Calculated properties

In the lab, B2Hf (P6/mmm) shows a formation enthalpy of -80 kcal/mol (298 K). AlB2-type B2Hf was studied in BLYP, where its ΔEf equals -0.87 eV/atom.
Experimentally, Au (Fm-3m) has a = 4.08 Å (fcc). Au in Fm-3m was studied in r²SCAN, where its lattice constant a equals 4.124 angstrom.
When CuGaS2 (I-42d) is measured, the electronic permittivity is 6.15 (chalcopyrite). chalcopyrite CuGaS2 in #122 was studied in PBE+D3, where its high-frequency dielectric constant ε∞ equals 8.58.
Within r²SCAN, MnP-type GePt is found to have an atomization energy per atom of 5.24 eV/atom.
As measured, Cs2CuCl4 (Pnma) has a = 9.753, b = 7.609, c = 12.394 Å (powder XRD, on the paper's own axes). Within r2SCAN+D3, Cs2CuCl4 in Pnma is found to have a lattice constant a of 9.725 angstrom, a cell parameter along the b axis of 7.536 angstrom and a cell length c of 12.252 angstrom.
Within B3LYP, orthorhombic BaV2O6·H2O in #19 (single point on the r2SCAN geometry) (remark: it relaxed far from the starting structure) is found to have a calculated Eg of 5.01 eV.
In experiments on CuGaSe2 (I-42d), the volume is 21.76 Å³/atom (293 K, diffraction). chalcopyrite CuGaSe2 was studied in revTPSS, where its volume per atom equals 21.9 Å³ per atom.
Within r²SCAN, monoclinic EuGeK2Se5 in #14 is found to have a local spin moment on Eu of 6.81 Bohr magnetons.
As measured, ClCs (Pm-3m) has a formation enthalpy of -443.04 kJ/mol (298 K). B2 ClCs was studied in rVV10, where its ΔEf equals -2.19 eV/atom.
As measured, LiAl (Fd-3m) has a = 6.37 Å (δ, cubic). β-LiAl in Fd-3m was studied in optB86b-vdW, where its lattice constant a equals 6.345 angstrom.
In experiments on CsGdTe3Zn (Cmcm), the optical gap is 2.13 eV (at an unstated temperature, by optical absorption, on a single crystal). Within LAK, orthorhombic CsGdTe3Zn in #63 (using the r2SCAN-rVV10 relaxed structure) is found to have a calculated Eg of 1.87 eV.
Mo2S3 in P21/m was studied in LAK, where its local spin moment on Mo equals 0.51 Bohr magnetons.
cubic IrMnSn in #216 was studied in LDA, where its local spin moment on Mn equals 3.13 Bohr magnetons.
In the lab, In2S5Zn2 (R3m) shows a band gap of 2.7 eV (IIIa, 300 K, direct, E perpendicular to c, absorption). Within CAM-B3LYP, rhombohedral In2S5Zn2 in #160 (using the r2SCAN-rVV10 relaxed structure) is found to have a calculated minimum direct energy gap of 3.22 eV.
In the lab, CsGdHgSe3 (Cmcm) shows a band gap of 2.53 eV (orthorhombic, single crystal, (001) face). orthorhombic CsGdHgSe3 in #63 (using the r2SCAN-rVV10 relaxed structure) was studied in HSE06, where its calculated Eg equals 2.36 eV.
In the lab, AlP (F-43m) shows a zone-centre LO phonon of 62 meV (300 K). Within revPBE, zincblende AlP in #216 is found to have a NAC-corrected ω_max at Γ of 479 cm⁻¹ and a zone-center LO phonon frequency of 479 cm⁻¹.
BaSm2CuO5 in Pnma was studied in HSE06+D3 (remark: in its own antiferromagnetic order; 4f moments left out), where its net spin moment equals 0.00 μB per atom.
As measured, HfV2 (Fd-3m) has a C11 of 128 GPa (Laves C15, 200 K), a C12 of 102 GPa (Laves C15, 200 K) and a C44 of 17 GPa (Laves C15, 200 K). C15 HfV2 in Fd-3m was studied in PBE (remark: from a calculation that gave no moduli), where its elastic modulus C11 equals 141 GPa, its elastic modulus C12 equals 145 GPa, its elastic modulus C13 equals 145 GPa, its elastic modulus C33 equals 141 GPa, its elastic modulus C44 equals -1.1 GPa and its elastic modulus C66 equals -1.1 GPa.
Experimentally, CuS (P63/mmc) has a cohesive energy of 670.2 kJ/mol, or 3.473 eV per atom (298.15 K, atomisation enthalpy at 298 K). Within r²SCAN, covellite CuS is found to have an atomization energy per atom of 3.70 eV/atom.
Within PBE+U, wulfenite (MoO4Pb) (remark: the highest of several in any direction) is found to have a zone-center LO phonon frequency of 864 cm⁻¹.
Within r2SCAN+D4, rock-salt CoO in Fm-3m is found to have a calculated Eg of 0.84 eV.
When NdScO3 (Pnma) is measured, the band gap is 5.52 eV (film, ellipsometry). Within PBEsol-1/2, NdScO3 in Pnma (on the r2SCAN structure) (remark: 4f levels left out) is found to have a calculated Eg of 6.54 eV.
Experimentally, AgBr (Fm-3m) has a formation enthalpy of -100.37 kJ/mol (298 K). Within optB86b-vdW, B1 AgBr is found to have a ΔEf of -0.30 eV/atom.
MoOCl2 in C2/m was studied in r2SCAN+rVV10, where its volume per atom equals 18.9 Å³ per atom.